Computed values

hybrid DFT (HSE06) gives a (110) film of MgZrZn2 (about 12 Å thick) a computed bandgap of 0.00 eV.

SCAN predicts that Mg₂Hg₆SeSTe₆ (space group Pm) has a computed bandgap of 0.00 eV.

LAK predicts that the (010) surface of TeO2 (space group Ima2) (13.1 Å film) has a computed bandgap of 3.17 eV. In experiments on bulk TeO2 (α, P41212), the optical gap is 3.75 eV.

DFT (r2SCAN) predicts that W₄Ta₃Mo₉ intermetallic (space group Pm-3m) has a computed bandgap of 0.00 eV.

HSE12s predicts that La₄YGa₅ intermetallic (space group P4/mmm) has a computed bandgap of 0.00 eV.

TASK predicts that an isolated sheet of Sb₆SeTe₈ (space group C2/m) (1-layer slab) has a computed bandgap of 1.17 eV.

hybrid DFT (HSE06) gives the (100) surface of Fe8Zn (space group I4/mmm) (8.4 Å film) a computed bandgap of 0.00 eV.

HISS gives a Mg₂SeTe(11-20) slab (space group P3m1) (film thickness 13.2 Å) a computed bandgap of 3.57 eV.

hybrid DFT (HSE06) predicts that the (100) face of indium aluminum antimonide In₂Al₃Sb₅ (space group I-4m2) (film thickness 4.5 Å) has a computed bandgap of 1.79 eV.

hybrid DFT (HSE06) gives the (001) face of chromium nickel phosphide CrNiP (space group Pnma) (film thickness 10.0 Å) (remark: not the ground state) a computed bandgap of 0.00 eV.

DFT (r2SCAN) predicts that the (110) face of calcium bismuth arsenide Ca₂BiAs (space group P4/mmm) (film thickness 5.0 Å) has a computed bandgap of 0.00 eV.

r2SCAN+D3(BJ) predicts that a sheet of Mo2SeS3 (space group Pm) (3 layers) has a computed bandgap of 0.77 eV. As measured, Mo2SeS3 (alloy, P63/mmc) has an optical gap of 1.79 eV (1 layer, photoluminescence).